DFT results

GGA-PBE predicts that Sr2VTaO6 (space group P4/mmm, #123) has a density of 6.514 g/cm³, a mean distance to the nearest neighbour of 2.155 Å, a lattice constant a of 5.670 Å, a lattice constant c of 3.989 Å and a mean distance from the Ta site to its 6 nearest neighbours of 1.986 Å. MACE-MPA-0 (machine-learned potential) predicts that InScO3 (space group P3m1, #156) has a formation energy of -2.59 eV per atom. GW (G₀W₀@LDA) gives InAl2P2As (space group P3m1) a calculated smallest direct gap of 1.371 eV. GFN1-xTB (tight binding) predicts that Al4PAs3 (space group Pmm2, #25) has an elastic Debye temperature of 352.9 K. GGA-PBEsol gives Co2OTe (space group P3m1, #156) a magnetic moment of 0.65 μB per atom. GGA-PBE predicts that PdSn (space group R-3m) has a density of states within about 0.2 eV of the Fermi level of 0.546 states/eV per atom and a mean Fermi velocity of 6.890 10⁵ m/s. GGA-PBEsol predicts that ZrMoSi4 (space group P2) (-1.6% uniaxial strain along [001]) has a density of states within about 0.4 eV of the Fermi level of 0.318 states/eV per atom. GGA-PBEsol gives cubic STO (remark: doubtful) a lowest optical phonon at the zone centre (negative if imaginary) of -69.99 cm⁻¹. GGA-PBEsol gives hexagonal cadmium sulphide a calculated smallest direct gap of 0.977 eV. Measurements on it find a band gap of 2.42 eV. PBE+D3(BJ) gives SiO2 (space group Cc) (at 6 GPa) (remark: doubtful) a hole mass (harmonic mean over directions) of 3.051 m_e. DFT-LDA gives SbBN2 (space group P-3m1, #164) a calculated band gap of 1.20 eV. PET-OMAD-S (machine-learned potential) gives MgPd6Au (space group P4/mmm) a lowest optical phonon at the zone centre (negative if imaginary) of 96.07 cm⁻¹. GFN1-xTB (tight binding) predicts that B3P2As (space group I-4m2, #119) has an electron effective mass of 0.43 electron masses. GGA-PBE predicts that Y2ScAlO6 (space group P4/mmm, #123) has a hole mass (harmonic mean over directions) of 0.820 m_e. LDA+U gives T′-phase neodymium cuprate (remark: doubtful: the cells may be in different spin or electronic states, so their differences needn't come from the stated change) a magnetic moment of 0.83 μB per atom. MACE-MPA-0 (machine-learned potential) gives GaB2Sb3 (space group P3m1, #156) a volume of 21.6 Å³ per atom. PET-MAD-S 1.6 (machine-learned potential) gives HfSiC2 (space group Pm, #6) (remark: without LO-TO splitting) a highest zone-center phonon of 900 cm⁻¹. GGA-PBEsol predicts that B2 iron monoaluminide (-1% biaxial strain parallel to (110)) has a magnetic moment of 0.35 μB per atom. vdW-DF2 gives shandite-type Ni3Sn2S2 (space group R-3m) (+2% biaxial strain in the (11-20) plane) a volume of 20.2 Å³ per atom. As measured, unstrained Ni3Sn2S2 (R-3m) has a volume of 16.19 Å³/atom (diffraction). SCAN gives Fe2Co3Ni3 (space group P4mm, #99) a density of states within about 0.2 eV of the Fermi level of 0.641 states/eV per atom, a spin polarisation near the Fermi level of -54.67 % and a largest spin moment on one atom of 3.049 μB. GGA-PBE predicts that TaNb3Bi4 (space group Pmm2) (+2% uniaxial strain along [001], other dimensions held) (remark: doubtful) has a density of states within about 0.2 eV of the Fermi level of 0.325 states/eV per atom. GGA-PBE gives ScFe5 (space group P6/mmm, #191) a lattice constant a of 4.831 Å, a lattice constant c of 3.945 Å, a density of 6.751 g/cm³, a mean distance to the nearest neighbour of 2.478 Å, a shortest distance from Fe to its first shell of neighbours of 2.415 Å and a longest distance from Fe to its first shell of neighbours of 2.416 Å. MACE-MPA-0 (machine-learned potential) gives perovskite KNiF3 (space group Pm-3m) a volume of 13.5 Å³ per atom. PET-OMat-S (machine-learned potential) gives LaGa2 (space group P6/mmm, #191) (+0.5% biaxial strain parallel to (0001)) a volume of 24.3 Å³ per atom. Measurements on unstrained LaGa2 (P6/mmm) find a volume of 23.79 Å³/atom (diffraction). PBE+U predicts that Co2VAsO7 (space group Cm, #8) has a lattice constant a of 6.489 Å, a lattice constant b of 8.700 Å, a lattice constant c of 4.964 Å and a β of the conventional cell of 102.7 °. GGA-PBEsol gives a sheet of WSe2 a work function of 4.96 eV. GGA-PBE predicts that WMoN2 (space group P63/mmc) (+1.5% biaxial strain in the (0001) plane, other dimensions held) (remark: doubtful) has an energy relative to the unstrained cell of 11.65 meV/atom. GGA-PBEsol predicts that GeSi2N4 (space group Pm, #6) (ε_biax = +1% in the (100) plane, all other strains zero) has a calculated band gap of 3.31 eV. BLYP predicts that CaZrSb2 (space group R-3m, #166) has an elastic constant C13 of 35.90 GPa, an elastic constant C33 of 78.39 GPa, an elastic constant C44 of 36.43 GPa, a Poisson's ratio (Hill average) of 0.261, a longitudinal speed of sound in a polycrystal of 4.124 km/s and a transverse speed of sound in a polycrystal of 2.345 km/s. GGA-PBEsol gives sphalerite (zinc sulphide) (applied [001]–[110] shear of +2.4%) a mean distance to the nearest neighbour of 2.313 Å, a shortest distance from Zn to its first shell of neighbours of 2.313 Å and a longest distance from Zn to its first shell of neighbours of 2.327 Å. PBE+D3(BJ) predicts that Rb2Na2OBr2 (space group I4/mmm) has a volume of 31.4 Å³ per atom. GGA-PBE gives In2AlGaNAs3 (space group R3m, #160) a density of states within about 0.2 eV of the Fermi level of 0.121 states/eV per atom.